Computed values

At the HSE06 level, the chromium zinc nitride Cr$_{2}$ZnN [No. 194] shows a bulk modulus of 195 GPa.
According to r2SCAN+rVV10, Ti2SSeTe2 [R3m] has a bulk modulus of 37 GPa.
At the PET-OMAD-S (machine-learned potential) level, the lanthanum osmium rhodium silicide La$_{2}$OsRhSi$_{4}$ [No. 38] shows a bulk modulus of 119 GPa.
At the GGA-PBEsol level, Ti3N4 [Pnma] shows a bulk modulus of 236 GPa. When Ti3N4 (I-43d) is measured, the bulk modulus is 290 GPa (X-ray P-V equation of state in a diamond anvil cell).
At the r²SCAN level, Ni3Ru3IrMo [P-4m2] shows a bulk modulus of 291 GPa.
At the r²SCAN level, the scandium silicide Sc$_{8}$Si [No. 139] shows a bulk modulus of 62 GPa.
According to rVV10, titanium oxybromide (TiOBr) [No. 59] has a bulk modulus of 40 GPa. Experiment gives it a bulk modulus of 33.7 GPa (orthorhombic layered oxyhalide, ambient-pressure phase, 300 K, synchrotron x-ray powder diffraction).
According to SevenNet-l3i5 (machine-learned potential), the indium gallium aluminum phosphide In$_{3}$GaAl$_{2}$P$_{6}$ [No. 21] has a bulk modulus of 65 GPa.
According to EAM (force field), Co2Pd2Pt [I4mm] has a bulk modulus of 207 GPa.
At the r²SCAN level, WMg6 [Fm-3m] shows a bulk modulus of 57 GPa.
At the LDA level, the rubidium strontium antimonide RbSrSb [No. 194] (at the lattice parameters of KSrSb) shows a bulk modulus of 36 GPa.
According to PET-OMat-S (machine-learned potential), the Nb-Ru-Li compound NbRu$_{2}$Li [No. 225] (at the lattice parameters of NbRu$_{2}$Zn) has a bulk modulus of 155 GPa.
According to PET-OMat-S (machine-learned potential), the yttrium copper antimonide YCu$_{2}$Sb [No. 194] has a bulk modulus of 83 GPa.
According to r2SCAN+D3(BJ), titanium diselenide (TiSe$_{2}$) [No. 186] has a bulk modulus of 37 GPa.
At the GGA-PBEsol level, the magnesium titanium sulfide Mg$_{2}$TiS$_{4}$ [No. 164] shows a bulk modulus of 55 GPa.
At the MACE-MPA-0 (machine-learned potential) level, Br1 Cl1 Mg4 P2 [No. 82] shows a bulk modulus of 28 GPa.
At the PET-OMat-S (machine-learned potential) level, B1 Cu2 In1 Se4 [No. 40] shows a bulk modulus of 63 GPa.
According to r²SCAN, manganese selenide (MnSe) [No. 194] (remark: not the ground state; doubtful: it relaxed to a cell whose proportions differ from the given one's by over 8%) has a bulk modulus of 73 GPa.
According to GGA-PBEsol, AlB2-type tantalum diboride [No. 191] has a bulk modulus of 319 GPa. When it is measured, the bulk modulus is 336.3 GPa (AlB2-type hexagonal, powder, equation of state from high-pressure X-ray diffraction).
According to MACE-MPA-0 (machine-learned potential), the Hf-Ru-Ni compound Hf$_{3}$Ru$_{2}$Ni [No. 139] (I4/mmm atomic arrangement with 67% mixed pairs) has a bulk modulus of 172 GPa.
According to MACE-MPA-0 (machine-learned potential), V3CrC4 [P4/mmm] has a bulk modulus of 333 GPa.
At the SevenNet-l3i5+D3(BJ) (machine-learned potential) level, the magnesium silver aluminum selenide MgAgAlSe$_{3}$ [No. 9] shows a bulk modulus of 53 GPa.
According to SevenNet-l3i5 (machine-learned potential), the Cr-Rh-Pt compound CrRh$_{6}$Pt [No. 123] has a bulk modulus of 258 GPa.
According to GGA-PBEsol, the Ta-Fe-Hg compound TaFe$_{4}$Hg [No. 216] has a bulk modulus of 210 GPa.
According to PET-OMat-S (machine-learned potential), the sodium zinc tin telluride Na$_{2}$ZnSnTe$_{4}$ [No. 82] has a bulk modulus of 20 GPa.
At the MACE-MPA-0 (machine-learned potential) level, the Ni-Ag-Rh compound NiAgRh$_{3}$ [No. 8] shows a bulk modulus of 186 GPa.
At the Stillinger-Weber (force field) level, S1 Se2 Te3 Zn6 [No. 38] shows a bulk modulus of 80 GPa.
According to SevenNet-l3i5 (machine-learned potential), the Ti-Co-Al compound Ti$_{2}$Co$_{4}$Al$_{3}$ [No. 164] has a bulk modulus of 176 GPa.
According to r²SCAN, the palladium silicide Pd$_{6}$Si [No. 123] has a bulk modulus of 178 GPa.
At the HSE06 level, the cesium yttrium scandium sulfide Cs$_{2}$YScS$_{4}$ [No. 164] shows a bulk modulus of 46 GPa.
At the MACE-MPA-0 (machine-learned potential) level, the Gd-Pb compound Gd$_{3}$Pb$_{7}$ [No. 65] (at the lattice parameters of Gd$_{3}$Sn$_{7}$) shows a bulk modulus of 74 GPa.
According to PET-OMat-S (machine-learned potential), Ge1 Li2 Lu2 Pd2 Si1 [No. 160] has a bulk modulus of 97 GPa.